{"formula": "CaCu2Si2", "sg": "I4/mmm", "case": "at 4 GPa", "xc": "DFT-LDA", "dilatation ΔV/V [%]": -3.324}
{"formula": "tetragonal ordered Zr0.5Ti0.5S2", "sg": "P-4m2", "xc": "MACE-MPA-0 (machine-learned potential)", "formation energy [eV per atom]": -1.12}
{"formula": "cubic ScBa2SbO6", "sg": "Fm-3m", "expt.": "band gap = 4.2 eV (powder, diffuse reflectance)", "xc": "r2SCAN0", "calculated energy gap [eV]": 6.18}
{"formula": "Hf2NbNiSi4", "sg": "Pm", "xc": "MACE-MPA-0 (machine-learned potential)", "formation energy [eV per atom]": -0.57}
{"formula": "rhombohedral TaVCSi", "sg": "R3m", "case": "external pressure of 10 GPa", "xc": "r2SCAN meta-GGA", "unit cell dimension a [angstrom]": 2.967, "cell length c [angstrom]": 19.27, "density ρ [g/cm3]": 9.223, "average nearest-neighbor distance ⟨dNN⟩ [angstrom]": 2.188, "mean distance between the vanadium site and the 3 closest atoms [angstrom]": 1.994}
{"formula": "HfTi3O8", "sg": "P2", "case": "+1.5% biaxial strain in the (001) plane", "xc": "DFT (PBE)", "volume per atom [Å³/atom]": 11.2}
{"formula": "tetragonal Sb2OSe2", "sg": "P4/nmm", "xc": "PBE+D4", "volume per atom [Å³/atom]": 22.2}
{"formula": "RuNbN2", "sg": "P4/mmm", "case": "at 12 GPa", "xc": "DFT (PBE)", "mean density of states in a window of roughly ±0.2 eV centred on EF [states/eV per atom]": 0.498, "avg. Fermi velocity vF [10⁵ m/s]": 4.193}
{"formula": "wolframite-type NbScO4", "sg": "P2/c", "case": "(001)-plane biaxial strain: +2%", "xc": "r2SCAN meta-GGA", "average electron effective mass [m_0]": 1.71}
{"formula": "cubic AlRuBi2O6", "sg": "Fm-3m", "case": "external pressure of 4 GPa", "xc": "DFT (PBEsol)", "mean density of states in a window of roughly ±0.2 eV centred on EF [states/eV per atom]": 0.430, "spin polarization ratio near the Fermi energy [%]": -15.76}
{"formula": "rhombohedral CuAl", "sg": "R-3m", "expt.": "CuAl (body-centered orthorhombic): density = 5.13 g/cm³", "xc": "DFT (PBE)", "unit cell dimension a [angstrom]": 2.783, "cell length c [angstrom]": 12.36, "density ρ [g/cm3]": 5.443, "average nearest-neighbor distance ⟨dNN⟩ [angstrom]": 2.612}
{"formula": "hexagonal PdCo", "sg": "P-6m2", "case": "uniaxial [0001] strain of +0.75%", "expt.": "unstrained PdCo (phase not stated): saturation moment per atom = 1.16 μB", "xc": "DFT (PBEsol)", "magnetic moment per atom [μB per atom]": 1.12}